PBEsol predicts that Mn<sub>6</sub>Si<sub>2</sub>B (space group P-62m, no. 189) (remark: the magnetic order is undecided) has a magnetic moment of 0.00 μB per atom.
the RPA on formation and cohesion (on r2SCAN's orbitals) predicts that PtIn6Ga2O8 (space group Fm-3m) has a cohesive energy by the RPA of 4.36 eV per atom.
r2SCAN+rVV10 gives the (010) surface plane of Ag<sub>2</sub>HgSiTe<sub>3</sub>Se (space group Cm, no. 8) a surface energy of 0.44 J/m².
r2SCAN+U predicts that Li<sub>2</sub>MnB<sub>5</sub>O<sub>10</sub> (space group P2<sub>1</sub>/c, no. 14) has a volume of 10.1 Å³ per atom.
r2SCAN+U predicts that MgFeGaO4 (space group Imma) has a volume of 10.6 Å³ per atom.
r2SCAN predicts that D022 TiAl<sub>3</sub> (space group I4/mmm, no. 139) has a volume of 15.7 Å³ per atom.
r2SCAN+rVV10 gives RbSc<sub>5</sub>Te<sub>8</sub> (space group C2/m, no. 12) a formation energy of -1.47 eV per atom.
the RPA on the volume (on r2SCAN's orbitals) gives L12 MnNi<sub>3</sub> (space group Pm-3m, no. 221) a volume by the RPA of 11.51 Å³ per atom. In the lab, MnNi3 (Pm-3m) shows a volume of 11.60 Å³/atom (diffraction).
r2SCAN predicts that the (110) surface plane of Pd<sub>4</sub>Au<sub>4</sub>Cd (space group I4/mmm, no. 139) has a surface energy of 1.26 J/m².
r2SCAN predicts that ThRhSb (space group F-43m, no. 216) has a relative energy of the PbFCl-type form of 208 meV per atom.
the RPA on formation and cohesion (on r2SCAN's orbitals) gives Ba<sub>4</sub>MgSi<sub>2</sub>N<sub>6</sub> (space group Fddd, no. 70) a cohesive energy by the RPA of 4.63 eV per atom and a formation energy by the RPA of -1.08 eV per atom.
r2SCAN+DMFT at 600 K with U = 8.1 eV, paramagnetic gives Li<sub>2</sub>AgF<sub>4</sub> (space group C2/c, no. 15) (u: 8.1, double counting: following, bands: r2scan, kelvin: 600) a paramagnet's gap by DMFT of 4.4 eV, a paramagnet's largest lasting local moment along one axis by DMFT of 0.88 μB and a largest instantaneous local moment along one axis by DMFT of 0.95 μB.
AFQMC on cohesion (with the RPA's size correction) predicts that BaSnTeO6 (space group P312) has a cohesive energy by AFQMC of 4.65 eV per atom and a share of the cohesive energy that comes from correlation of 48.2 %.
r2SCAN predicts that CaTi<sub>2</sub>O<sub>4</sub> (space group Cmcm, no. 63) has a volume of 10.7 Å³ per atom. When it is measured, the volume is 10.87 Å³/atom (diffraction).
r2SCAN predicts that MnNi<sub>7</sub> (space group P4/mmm, no. 123) has a magnetic moment of 1.07 μB per atom.
the RPA on the spins' coupling (on r2SCAN+U's orbitals) predicts that CdFe(SO<sub>4</sub>)<sub>2</sub> (space group C2/m, no. 12) (remark: too small to rank the orders) has a lead of parallel spins by the RPA of 0.0 meV per magnetic atom.
AFQMC on cohesion (with the RPA's size correction) gives RbSeS<sub>4</sub> (space group P-1, no. 2) a cohesive energy by AFQMC of 2.925 eV per atom and a share of the cohesive energy that comes from correlation of 59 %.
r2SCAN+rVV10 predicts that CsBaBr3 (space group R3c) has a volume of 45.4 Å³ per atom.
r2SCAN predicts that the (010) surface plane of Ba<sub>4</sub>In<sub>6</sub>O<sub>13</sub> (space group Iba2, no. 45) has a surface energy of 1.09 J/m².
the RPA on the volume (on r2SCAN's orbitals) gives AuGaO<sub>2</sub> (space group P6<sub>3</sub>/mmc, no. 194) a volume by the RPA of 12.04 Å³ per atom.
r2SCAN with spin-orbit coupling in second variation predicts that MnFeCo<sub>2</sub> (space group P4/mmm, no. 123) has an orbital moment of the most magnetic atom in r2SCAN of 0.007 μB.
r2SCAN gives Fe<sub>5</sub>Co<sub>3</sub> (space group Im-3m, no. 229) a density of 8.30 g/cm³, an energy above competing phases of -1 meV/atom, a cohesive energy of 4.87 eV/atom and a states at Fermi level of 0.24 per eV per atom.
r2SCAN gives CsB<sub>6</sub> (space group Pm-3m, no. 221) a shear modulus of 110 GPa and a Young's modulus of 259 GPa.
HSE06 predicts that CrTaO<sub>4</sub> (space group I4<sub>1</sub>md, no. 109) has a volume of 10.8 Å³ per atom.
r2SCAN predicts that Zr<sub>3</sub>Co<sub>8</sub>Cu (space group R3m, no. 160) has a magnetic moment of 0.80 μB per atom.
PBEsol predicts that V<sub>3</sub>CAs (space group Cmcm, no. 63) has a density of 6.79 g/cm³, an energy above competing phases of -3 meV/atom and a states at Fermi level of 0.76 per eV per atom.
r2SCAN gives Sr3In2O5F2 (space group I4/mmm) a bulk modulus of 110 GPa.
r2SCAN predicts that ScIrO<sub>4</sub> (space group P2/c, no. 13) has a largest atomic moment of 0.70 μB, a magnetisation of 0.00 T, a size of the spin polarisation at Fermi level of 0.00 % and a lead of parallel spins over the best other order of -25 meV per magnetic atom.
r2SCAN+rVV10 predicts that the (010) surface plane of Na<sub>6</sub>Zn(SO<sub>4</sub>)<sub>4</sub>·2H<sub>2</sub>O (space group P-1, no. 2) has a surface energy of 0.38 J/m².
r2SCAN predicts that Zr<sub>2</sub>N<sub>2</sub>S (space group P-3m1, no. 164) has a calculated band gap of 0.89 eV. In the lab, Zr2N2S (P63/mmc) shows an optical gap of 2.9 eV (film, nanostructure, 99 nm, ellipsometry).
r2SCAN gives Ga<sub>4</sub>SnS<sub>7</sub> (space group Pmn2<sub>1</sub>, no. 31) a density of 3.58 g/cm³, an energy above competing phases of 47 meV/atom and a cohesive energy of 3.67 eV/atom. When Ga4SnS7 (monoclinic, Pc) is measured, the density is 3.757 g/cm³ (calculated from X-ray cell).
PBEsol predicts that Ti2CuIn (space group I4/mmm) has a density of 7.08 g/cm³, an energy above competing phases of 42 meV/atom and a states at Fermi level of 1.09 per eV per atom.